{"compound": "Fe6AlGaSi4", "space_group": "P6/mmm, No. 191", "method": "hybrid DFT (HSE06)", "remark": "doubtful: it includes the strain energy of another functional's geometry", "ΔE_f [eV atom⁻¹]": -0.04}
{"compound": "LaAg2CdIn", "space_group": "P4/mmm, No. 123", "method": "WC", "density of states within about 0.4 eV of the Fermi energy [states/eV per atom]": 0.721}
{"compound": "Rb2AuCuTe2(100) surface", "space_group": "C2/m, No. 12", "system": "t_film = 8.0 Å", "method": "hybrid DFT (HSE06)", "E_vac − E_CBM [eV]": 1.77}
{"compound": "ordered W0.75Mo0.25C(100) surface", "space_group": "Imm2, No. 44", "system": "t_film = 4.3 Å", "method": "DFT (PBEsol)", "WF [eV]": 4.54}
{"compound": "CdZn4SeS3Te", "space_group": "C2", "method": "DFT (LDA)", "remark": "doubtful: it includes the strain energy of another functional's geometry", "ΔE_f [eV atom⁻¹]": -0.66}
{"compound": "CoSi", "space_group": "P2_1/c, No. 14", "system": "iridium on the cobalt site, 1-in-16 replacement", "method": "BEEF-vdW", "remark": "doubtful: it includes the strain energy of another functional's geometry", "substitutional energy [eV]": 0.11}
{"compound": "TiCu4", "space_group": "Pnma", "system": "(001) surface, 12.8 Å film", "method": "EAM (force field)", "surface energy σ [J/m2]": 1.64}
{"compound": "BaCu2SnS4", "space_group": "P3_121, No. 152", "system": "arsenic on the sulfur site (site 1 of 2), 1-in-12 replacement", "method": "r2SCAN+D3(BJ)", "calculated largest energy gap near the Fermi level [eV]": 0.622, "calculated energy separation between the highest filled and lowest empty states [eV]": 0.000, "measured": "undoped BaCu2SnS4 (P3221): band gap 1.88 eV (UV-vis diffuse reflectance)"}